DFT results

compound, space group, system, functional, remark, result, experimental value
CoCl2, C2/m, on the lattice of FeCl2, LDA, -, largest single-site spin moment (m_max) 2.330 Bohr magnetons, "unstrained CoCl2 (rhombohedral, R-3m): ordered moment 3 μB (for Co, neutron diffraction)"
tetragonal Gd3Rh5B2, P4/mbm, -, PBE+U, -, largest single-site spin moment (m_max) 6.920 Bohr magnetons, -
CeB3C3, R3m, -, r²SCAN, -, largest single-site spin moment (m_max) 0.706 Bohr magnetons, -
trigonal Ge2VBiS5, P3m1, under 3 GPa, HSEsol, -, largest single-site spin moment (m_max) 1.824 Bohr magnetons, -
trigonal TaMo3S5Se3, P3m1, "under biaxial strain of +3% in the (0001) plane, other dimensions fixed", rev-vdW-DF2, doubtful, largest single-site spin moment (m_max) 0.200 Bohr magnetons, -
wolframite NiWO4, -, "ε_[001] = +0.75%, uniaxial", PBEsol+U, -, largest single-site spin moment (m_max) 1.791 Bohr magnetons, "NiWO4 (P2/c): ordered moment 2.25 μB (for Ni, by neutron diffraction, on a single crystal)"
orthorhombic Sc3NiO6, Cmc21, -, PBE+U, -, largest single-site spin moment (m_max) 2.030 Bohr magnetons, -
tetragonal La3FeAl2O9, P4/mmm, -, PBEsol, doubtful, largest single-site spin moment (m_max) 2.219 Bohr magnetons, -
β-MnO2, P42/mnm, -, HSE06, -, largest single-site spin moment (m_max) 2.519 Bohr magnetons, ordered moment 2.34 μB (for Mn)
trigonal RbFeS2O8, P-3m1, -, r²SCAN, -, largest single-site spin moment (m_max) 4.210 Bohr magnetons, -
trigonal Ho2O2Te, P-3m1, -, PBEsol, -, largest single-site spin moment (m_max) 3.705 Bohr magnetons, -
rhombohedral BiTiAl2O6, R3, -, HSE06, -, largest single-site spin moment (m_max) 0.710 Bohr magnetons, -
CrVO4-type PVO4, Cmcm, -, r²SCAN, not the ground state, largest single-site spin moment (m_max) 1.892 Bohr magnetons, "ordered moment 0.8 μB (for V, at 2 K, by neutron diffraction, on a powder)"
KCrSe2, R-3m, "+1.5% biaxial strain in the (0001) plane, other dimensions held", PBE, -, largest single-site spin moment (m_max) 3.065 Bohr magnetons; strain energy 3.508 meV per atom; direction-averaged in-plane stress σ_ip (positive for tension) 1.595 GPa, -
trigonal Na11Li3Mn2O9, P3, -, r²SCAN, -, largest single-site spin moment (m_max) 4.410 Bohr magnetons, -
rhombohedral LiVF3, R-3, -1.5% biaxial strain parallel to (0001), PBEsol, -, largest single-site spin moment (m_max) 1.805 Bohr magnetons; strain energy 1.279 meV per atom; direction-averaged in-plane stress σ_ip (positive for tension) -1.326 GPa, -
Au2CdMnCl6, R3, -, TPSS, -, largest single-site spin moment (m_max) 4.382 Bohr magnetons, -
monoclinic AuCrO2, C2/m, -, LDA (VWN)+U, -, largest single-site spin moment (m_max) 2.636 Bohr magnetons, -
orthorhombic Cu2FeSnS4, Fmm2, -, PBEsol, -, largest single-site spin moment (m_max) 2.976 Bohr magnetons, -
rhombohedral NaCrSe2, R-3m, -, PW91, -, largest single-site spin moment (m_max) 3.286 Bohr magnetons, "ordered moment 2.3 μB (for Cr, neutron diffraction)"
alpha-MnSO4, -, magnetic ordering: ferromagnetic, WC, -, largest single-site spin moment (m_max) 4.428 Bohr magnetons, "MnSO4 (Cmcm): ordered moment 4.8 μB (for Mn, 4.2 K, neutron powder diffraction)"
MnTiCl6, -, sheet, PBEsol, -, largest single-site spin moment (m_max) 4.185 Bohr magnetons, -
rhombohedral CrWN2, R-3m, fixed CrNbN2 cell, HSE06, -, largest single-site spin moment (m_max) 2.464 Bohr magnetons, -
VMn2AlO6, R3, -, HSE06, not the ground state, largest single-site spin moment (m_max) 3.952 Bohr magnetons, -